DFT results

Within DFT (PBEsol), pyrochlore Lu2V2O7 (no spin) is found to have a DOS near E_F (about ±0.4 eV) of 0.868 states/eV per atom and an energy relative to the solution obtained from ferromagnetic initial spins of 175.5 meV per V atom.
Within N12, ZnAuAg3 (space group Cm, no. 8) (Cm order with 56% unlike pairs) is found to have a DOS near E_F (about ±0.4 eV) of 0.270 states/eV per atom.
Mo3VS8 (space group P-6m2, no. 187) (at 4.5 GPa) was studied in rev-vdW-DF2+SOC, where its DOS near E_F (about ±0.4 eV) equals 0.202 states/eV per atom, its max. atomic spin moment m_s equals 0.403 μ_B and its maximum absolute local orbital moment equals 0.004 μ_B.
Within DFT (PBEsol), LaMn2Si2N (space group Cmmm, no. 65) (+1% uniaxial strain along [100]) is found to have a DOS near E_F (about ±0.4 eV) of 0.692 states/eV per atom, a max. atomic spin moment m_s of 1.894 μ_B, a strain energy of 1.163 meV atom⁻¹ and a σ (uniaxial, tension positive) of 2.688 GPa.
Within r2SCAN meta-GGA, Ti3NbAl12 (space group Im-3m, no. 229) is found to have a DOS near E_F (about ±0.4 eV) of 0.538 states/eV per atom.
Pb4Si3 (space group R3m) was studied in DFT-LDA, where its DOS near E_F (about ±0.4 eV) equals 0.308 states/eV per atom.
Within DFT (PBEsol), NbFe2Co8 (space group C2/m) (+5.4% shear strain between [010] and [100]) is found to have a DOS near E_F (about ±0.4 eV) of 1.191 states/eV per atom, a near-E_F spin polarization of -29.44 %, a max. atomic spin moment m_s of 2.419 μ_B, a strain energy of 14.83 meV atom⁻¹ and a shear stress σ_s of 8.016 GPa.
Within SOGGA, ScCo2Sn (space group Fm-3m, no. 225) is found to have a DOS near E_F (about ±0.4 eV) of 0.541 states/eV per atom, a near-E_F spin polarization of 31.28 %, a max. atomic spin moment m_s of 0.635 μ_B, a magnetocrystalline anisotropy energy (MAE, easy axis positive) of 0.000 meV atom⁻¹, a magnetocrystalline anisotropy energy density (positive for an easy axis) of 0.000 MJ/m³ and an orbital part of the moment on the most strongly magnetic element of 0.027 μ_B. When it is measured, the ordered moment is 0.55 μB (for Co, magnetization at 5 K).
UPt2Ge2 (space group I4/mmm, no. 139) was studied in r2SCAN-L, where its DOS near E_F (about ±0.4 eV) equals 0.957 states/eV per atom and its max. atomic spin moment m_s equals 2.510 μ_B.
Ba3NbFe2S9 (space group P-3m1, no. 164) (at 1 GPa) was studied in OFR2, where its DOS near E_F (about ±0.4 eV) equals 0.550 states/eV per atom, its near-E_F spin polarization equals -33.93 % and its max. atomic spin moment m_s equals 3.064 μ_B.
Within r2SCAN+D3(BJ)-ATM, La6P2SbAs3 (space group Cm, no. 8) is found to have a DOS near E_F (about ±0.4 eV) of 0.118 states/eV per atom.
Within AM05, SrLaCu2In12 (space group I4/mmm, no. 139) is found to have a DOS near E_F (about ±0.4 eV) of 0.348 states/eV per atom.
TiPdGe (space group Pnma, no. 62) was studied in OFR2, where its DOS near E_F (about ±0.4 eV) equals 0.440 states/eV per atom.
FeCoPd4Si10 (space group C2/m, no. 12) was studied in HSE06 hybrid DFT, where its DOS near E_F (about ±0.4 eV) equals 0.292 states/eV per atom, its near-E_F spin polarization equals 17.48 % and its max. atomic spin moment m_s equals 2.289 μ_B.
Within optB88-vdW, Ti12Cu3Ni (space group I4/mmm, no. 139) is found to have a DOS near E_F (about ±0.4 eV) of 1.079 states/eV per atom.
Within r2SCAN+rVV10, Fe6C3N2 (space group R-3m, no. 166) (at 4 GPa) is found to have a DOS near E_F (about ±0.4 eV) of 0.749 states/eV per atom.